Calculated properties

Within revPBE, the bismuth iron aluminum oxide Bi2FeAlO6 (Pmm2, No. 25) (biaxial ε_∥ = +2%, (001) plane) (remark: not the ground state) is found to have a highest spin moment of any atom of 3.446 μ_B.
the europium molybdenum oxide Eu3Mo2O9 (R-3c, No. 167) was studied in PBE+U, where its E_f equals -2.67 eV per atom.
ordered WS1.75Se0.25 (P3m1, No. 156) (+2.4% biaxial strain parallel to (0001), zero out-of-plane strain) was studied in PBE+D3(BJ), where its elastic strain energy equals 17.99 meV atom⁻¹ and its average in-plane stress (tensile positive) equals 6.460 GPa.
the scandium indium gallium oxide ScIn2GaO6 (P-6m2, No. 187) was studied in GW (G₀W₀@PBE), where its calculated E_g^dir equals 2.982 eV.
Within PBE, ordered Ge0.4Si0.6 (C2/m, No. 12) is found to have a harmonic mean of the directional hole effective masses of 0.162 m_e.
ordered TiSe0.25Te1.75 (P3m1, No. 156) was studied in PBE (remark: doubtful: it includes the strain energy of another functional's geometry), where its E_f equals -0.66 eV per atom.
ordered CdSe0.25Te0.75 (Pmm2, No. 25) (biaxial ε_∥ = -3%, (100) plane) was studied in r2SCAN, where its maximum distance from Te to its first-shell neighbors equals 2.813 Å and its ε_⊥ (normal to the (100) plane) equals 3.046 %.
Within PBEsol+U, a sheet of CuCl2 (-1.5% uniaxial strain in its plane, at right angles to a shortest lattice vector) (remark: doubtful: it relaxed to a cell whose proportions differ from the given one's by over 8%) is found to have a highest spin moment of any atom of 0.560 μ_B, an elastic strain energy of 0.457 meV atom⁻¹ and a uniaxial stress (tension positive) of -0.213 N/m.
the tantalum vanadium germanide Ta3V7Ge6 (P-62m, No. 189) was studied in PBEsol, where its N(E) within ~0.4 eV of E_F equals 0.739 states/eV per atom.
Within r2SCAN, ordered PbS0.5Se0.5 (P4/mmm, No. 123) is found to have a unit cell dimension a of 4.300 Å, a unit-cell edge length c of 6.078 Å, a ρ of 7.763 g/cm^3 and an average distance from each atom to its closest neighbor of 3.039 Å.
Within PET-MAD-S 1.6 (machine-learned potential), Ga3PAs2 (P3m1, No. 156) is found to have a mean atomic volume of 21.9 A^3/atom.
the cadmium aluminum gallium sulfide CdAlGaS4 (I-4, No. 82) (-3% biaxial strain parallel to (110), zero out-of-plane strain) was studied in rev-vdW-DF2, where its calculated E_g^dir equals 2.304 eV.
Within PW91, the tin lead silicide SnPbSi6 (R3m, No. 160) is found to have a compression modulus of 65 GPa.
Within PET-OMAD-S (machine-learned potential), monoclinic NaOH (P21/m) (+3% uniaxial strain along [010], other dimensions held) (remark: without LO-TO splitting) is found to have a maximum zone-center phonon frequency (no LO-TO splitting) of 3670 cm-1.
Within r2SCAN, rock-salt VC (Fm-3m) is found to have a N(E) within ~0.2 eV of E_F of 0.540 states/eV per atom and a Fermi velocity averaged over the Fermi surface of 4.869 10⁵ m/s.
Within MACE-MPA-0 (machine-learned potential), Mn3Ni6InGa2 (P-3m1) is found to have a mean atomic volume of 12.9 A^3/atom.
Within LDA, CaCO3 (calcium carbonate) (Pnma, No. 62) (constrained to the PbCO3 lattice) is found to have a CBM effective mass of 1.04 m_e.
Within PBE, beta-magnesium arsenide (P-3m1, No. 164) is found to have a compression modulus of 53 GPa.
the indium aluminum arsenide In2AlAs3 (I-4m2, No. 119) (biaxial ε_∥ = -2.4%, (110) plane) was studied in PBE, where its elastic strain energy equals 8.324 meV atom⁻¹ and its average in-plane stress (tensile positive) equals -2.074 GPa.
ordered Sc0.75Al0.25N (C2/m, No. 12) was studied in PBE, where its calculated band gap equals 0.35 eV.
Within PET-OMat-S (machine-learned potential), AlP (aluminum phosphide) (Pa-3, No. 205) is found to have a mean atomic volume of 19.1 A^3/atom.
rock-salt YAs (Fm-3m) was studied in r2SCAN, where its mean atomic volume equals 24.7 A^3/atom. When it is measured, the volume is 24.21 Å³/atom (diffraction).
Within HSE06@PBE, wurtzite cadmium sulfide (biaxial ε_∥ = +1.2%, (11-20) plane) is found to have a calculated E_g^dir of 2.011 eV. Measurements on unstrained CdS (hexagonal, P63mc) find a band gap of 2.42 eV.
Within PBEsol, TbCuIn intermetallic (P-62m, No. 189) (biaxial ε_∥ = -2.25%, (0001) plane) is found to have a net spin moment of 2.04 Bohr magnetons per atom.